| crystal | symmetry | case | theory | remark | result | expt. |
|---|---|---|---|---|---|---|
| orthorhombic tin(II) selenide | Pnma | ultrathin sheet, 4-layer slab | rev-vdW-DF2 | - | CBM depth below vacuum 3.87 eV | SnSe (orthorhombic (GeS-type, Pnma)): electron affinity 4.03 eV ((100) face, photoemission plus optical absorption) |
| GaMg6Sb | Pmm2 | neutral Mg vacancy (site 4 of 4), 32-site supercell, all Δμ = 0 relative to the elemental phases | PET-MAD-S 1.6 (machine-learned potential) | - | ΔEf 0.08 eV | - |
| InGa3S4 | P3m1 | neutral Ga vacancy (site 1 of 3), 32-atom cell, from the pure elements | PBE+D3(BJ) | - | ΔEf 3.38 eV | - |
| Sb2Te3 | R-3m | sheet, 3 layers | r2SCAN+D4 | - | CBM depth below vacuum 4.25 eV | - |
| Sn2SeS3 | P1 | - | LDA | - | atomic volume 26.1 Å³/atom | - |
| WC-type vanadium mononitride | - | (11-20) slab, 5.4 Å thick film | WC | - | electron work function 3.84 eV | VN (Fm-3m): work function 3.56 eV |
| Cr2BaAs2 | I4/mmm | (101) slab, 11.5 Å thick film | PBEsol | not the ground state; doubtful | total magnetic moment per atom 0.96 μ_B/atom | - |
| titanium(IV) sulfide | P-3m1 | ultrathin sheet, 3-layer slab | PBE+D3(BJ) | doubtful | mean density of states in a window of roughly ±0.2 eV centred on EF 0.148 states/eV per atom | - |
| theta-Ga2Cu | - | (001) slab, 11.5 Å thick film | PW91 | - | electron work function 4.74 eV | - |
| Zn3CdTe4 | P3m1 | - | HSE06@PBE | - | computed largest Eg near the Fermi energy 1.784 eV; computed gap between the highest occupied and lowest unoccupied levels 1.784 eV | - |
| SnTiO4 | F-43m | substitutional Sb on the Ti site, 1 out of 4 | PBE | - | net magnetic moment of the simulation cell (spin only) 1 μ_B; highest spin moment of any atom 0.395 μ_B | - |
| TaY3O7 | Cmcm | - | MACE-MPA-0+D3(BJ) (machine-learned potential) | - | atomic volume 13.3 Å³/atom | TaY3O7 (C2221): volume 13.17 Å³/atom (diffraction) |